Simulation summary

When Gd2GeO4(CO3) (P-1, #2) is calculated with r²SCAN, the computed least direct gap is 4.38 eV.
We ran r²SCAN+U on RbKUF6 (P-31c, #163) and found that its computed least direct gap is 2.25 eV and its computed band gap with spin-orbit coupling is 2.09 eV.
When kappa-Ga2O3 (Pna21, #33) is calculated with HSE06, the computed least direct gap is 4.28 eV and the computed band gap with spin-orbit coupling is 4.28 eV. In the lab, it shows a smallest direct gap of 5.0 eV (ε (κ)) and a band gap of 4.9 eV (κ).
We ran HSE06 on MgH2F6 (C2/c, #15) and found that its computed least direct gap is 6.87 eV and its computed band gap with spin-orbit coupling is 6.80 eV.
When KH4Cl5 (I41/a) is calculated with HSE06, the computed least direct gap is 7.11 eV and the computed band gap with spin-orbit coupling is 6.97 eV.
We ran HSE06 on C14H10F2N2O2 (P21/c, #14) and found that its computed least direct gap is 3.78 eV and its computed band gap with spin-orbit coupling is 3.78 eV.
When EuPtH6 (R-3m, #166) is calculated with HSE06, the computed least direct gap is 1.77 eV.
We ran HSE06 on Cs2N2Te (R-3m, #166) and found that its computed least direct gap is 2.47 eV, its computed band gap with spin-orbit coupling is 2.10 eV and its computed least direct gap with spin-orbit coupling is 2.30 eV.
When LiSc2TaN4 (Fmm2, #42) is calculated with HSE06, the computed least direct gap is 1.81 eV, the computed band gap with spin-orbit coupling is 1.39 eV and the computed least direct gap with spin-orbit coupling is 1.79 eV.
We ran HSE06 on C12H8F2N2 (P21/c) and found that its computed least direct gap is 3.14 eV and its computed band gap with spin-orbit coupling is 3.10 eV.
When SiB3 (Imma, #74) is calculated with HSE06, the computed least direct gap is 2.22 eV and the computed band gap with spin-orbit coupling is 2.18 eV. In experiments on it, the band gap is 2.0 eV (diffuse reflectance).
When gibbsite Al(OH)3 is calculated with r²SCAN+rVV10, the computed least direct gap is 6.07 eV.
When HgInSI (P3m1, #156) is calculated with HSE06, the computed least direct gap is 1.53 eV, the computed band gap with spin-orbit coupling is 1.30 eV and the computed least direct gap with spin-orbit coupling is 1.30 eV.
We ran HSE06 on AgCu(SO4)2 (R-3, #148) and found that its computed least direct gap is 1.39 eV.
When SrMg2P2 (P-3m1) is calculated with HSE06, the computed least direct gap is 2.99 eV and the computed band gap with spin-orbit coupling is 2.09 eV.
When KGe3TaO9 (P-6c2) is calculated with HSE06, the computed least direct gap is 5.70 eV, the computed band gap with spin-orbit coupling is 5.56 eV and the computed least direct gap with spin-orbit coupling is 5.69 eV.